{"formula": "CsCl-type ruthenium monoaluminide", "case": "in the RuGa lattice", "xc": "r²SCAN", "remark": "without LO-TO splitting", "highest phonon wavenumber at q = 0 (without LO–TO splitting) [cm⁻¹]": 314}
{"formula": "orthorhombic RbPbI3 (rubidium triiodoplumbate)", "sg": "Cmcm", "xc": "PBEsol", "remark": "without LO-TO splitting", "highest phonon wavenumber at q = 0 (without LO–TO splitting) [cm⁻¹]": 108}
{"formula": "TiWRuNi", "sg": "P4mm", "xc": "PET-OMat-S (machine-learned potential)", "remark": "without LO-TO splitting", "highest phonon wavenumber at q = 0 (without LO–TO splitting) [cm⁻¹]": 269}
{"formula": "ScIn3N4", "sg": "Pm-3m", "case": "-3% biaxial strain in the (001) plane", "xc": "PBE", "remark": "without LO-TO splitting", "highest phonon wavenumber at q = 0 (without LO–TO splitting) [cm⁻¹]": 537}
{"formula": "rhombohedral Be2Zn3S3Se2", "sg": "R3m", "xc": "PBEsol", "remark": "without LO-TO splitting", "highest phonon wavenumber at q = 0 (without LO–TO splitting) [cm⁻¹]": 558}
{"formula": "4H-zinc monosulfide", "case": "[11-20], [1-100] shear strain component = +1.5%", "measured": "unstrained ZnS (F-43m): highest zone-centre phonon = 277 cm⁻¹ (Raman scattering at room temperature)", "xc": "PBEsol", "remark": "without LO-TO splitting", "highest phonon wavenumber at q = 0 (without LO–TO splitting) [cm⁻¹]": 338}
{"formula": "trigonal In2CS", "sg": "P3m1", "xc": "PBE+D3(BJ)", "remark": "without LO-TO splitting", "highest phonon wavenumber at q = 0 (without LO–TO splitting) [cm⁻¹]": 522}
{"formula": "monoclinic In2GaSb2Bi", "sg": "Cm", "xc": "revPBE+D3(BJ)", "remark": "doubtful: the pseudopotential, basis or grid may have caused an error; without LO-TO splitting", "highest phonon wavenumber at q = 0 (without LO–TO splitting) [cm⁻¹]": 260}